Computed values

## orthorhombic Ga5N4As in Imm2
GFN1-xTB (tight binding) results
volume: 14.7 Å^3/atom

## monoclinic Rb2AgTlI4 in P2/m
LDA results
volume: 37.8 Å^3/atom

## Mg6In2N in Fm-3m
LDA results
volume: 18.2 Å^3/atom

## W2MoGeC4 in P3m1, +1% biaxial strain in the (11-20) plane
r2SCAN+rVV10 results
volume: 12.6 Å^3/atom

## trigonal In3Ga2AlN6 in P3m1
GFN1-xTB (tight binding) results
volume: 15.0 Å^3/atom

## rock-salt GaP in Fm-3m
r2SCAN results
volume: 16.8 Å^3/atom
experiment: GaP (F-43m): volume = 20.24 Å³/atom (diffraction)

## monoclinic Ag2SnPbBr6 in Cm, ε_biax = +2% in the (001) plane
SevenNet-0 (machine-learned potential) results
volume: 39.1 Å^3/atom

## face-centered cubic gold
PBEsol results
volume: 17.0 Å^3/atom
experiment: volume = 16.96 Å³/atom (diffraction)

## trigonal CsPdO6I in P312
MACE-MPA-0+D3(BJ) (machine-learned potential) results
volume: 17.8 Å^3/atom

## rhombohedral ScGaN2 in R-3m
PBEsol results
volume: 10.3 Å^3/atom

## W2HfSi2C5 in P3m1
PET-MAD-S 1.6 (machine-learned potential) results
volume: 12.4 Å^3/atom

## tetragonal Cs2Mg2AsSb in P4mm
PBEsol+D3 results
volume: 31.7 Å^3/atom

## triclinic Pt5Sn in P-1
optB88-vdW results
volume: 16.7 Å^3/atom

## D022 TaPd3, ε_biax = +1.5% in the (001) plane
CHGNet 0.3.0 (machine-learned potential) results
volume: 15.7 Å^3/atom
experiment: unstrained TaPd3 (I4/mmm): volume = 15.01 Å³/atom (diffraction)

## cubic LiScCuAl in F-43m
r2SCAN results
volume: 15.0 Å^3/atom

## AgIn2NiBiSb in C2
PBEsol results
volume: 21.3 Å^3/atom